Task: estimate the PBE+D3(BJ) result for the (100) face of orthorhombic Bi₂Se₃ (5.8-Å-thick slab).
Answer: valence band maximum below the vacuum level 5.50 eV

Q: What does DFT-PBE give for monoclinic HfO₂ (P2₁/c, no. 14)?
A: The volume is 11.8 Å³/atom.
As measured, HfO2 (P21/c) has a volume of 11.53 Å³/atom (diffraction).

Q: What does HSEsol give for a neutral Se vacancy (site 1 of 3) in WMoSSe3 (P3m1) (24-atom cell)?
A: The computed largest E_g near the Fermi energy is 0.422 eV and the computed E_LUMO − E_HOMO is 0.422 eV.

Task: estimate the DFT-PBE result for the (110) surface of LaPtGe (I41md) (6.1 Å film).
Answer: mean nearest-neighbour distance 2.645 Å, height difference between the highest and lowest nuclei in the film 4.538 Å and minimum nearest-neighbour distance 2.458 Å

Task: estimate the DFT-PBE result for SeTi (Pnma, no. 62) (remark: doubtful: it includes the strain energy of another functional's geometry).
Answer: formation enthalpy -1.09 eV atom⁻¹
In the lab, SeTi (phase not stated) shows a formation enthalpy of -222 kJ/mol (298.15 K, provisional value, uncertainty 42 kJ/mol, phase homogeneity range uncertain, calorimetry).

Task: estimate the DFT-PBEsol result for a (112̄0) slab of CoNiPd (about 8 Å thick, with indium in place of the outermost palladium).
Answer: mean nearest-neighbour distance 2.400 Å, vertical distance between the top and bottom atoms 7.116 Å and distance from a substituent to the closest unsubstituted atom of the slab 2.662 Å

Task: estimate the PBE+D3(BJ) result for BiS₃Sb (R3m, no. 160).
Answer: volume 24.5 Å³/atom

Q: What does vdW-DF-cx give for As substituting for Se (next to 3 Nb) in VNbSe2S2 (P3m1) (1 in 8)?
A: The electronic density of states near the Fermi level (within about 0.4 eV) is 0.612 states/eV per atom, the spin polarisation in the vicinity of the Fermi level is 14.19 % and the maximum spin magnetic moment on a single atom is 0.798 μ_B.

Task: estimate the DFT-PBEsol result for a substitutional Sn impurity at the As site (SnAs) (site 1 of 2) in Al₅As₂P₃ (R3m, no. 160) (1 out of 6) (remark: doubtful: it relaxed to a cell whose proportions differ from the given one's by over 8%).
Answer: computed E_LUMO − E_HOMO 0.000 eV

Task: estimate the DFT-PBEsol result for the (11-20) surface of Ti3Pt3Ge2Si (P3m1) (8.4 Å film) (remark: doubtful: it includes the strain energy of another functional's geometry).
Answer: specific surface energy 2.27 J/m^2

Task: estimate the PBE+D3(BJ) result for CdPbTe₂ (R3m, no. 160).
Answer: volume 37.1 Å³/atom

Q: What does DFT (LDA) give for CGeSi₄ (Imm2, no. 44) (remark: doubtful)?
A: The electronic density of states near the Fermi level (within about 0.2 eV) is 0.062 states/eV per atom.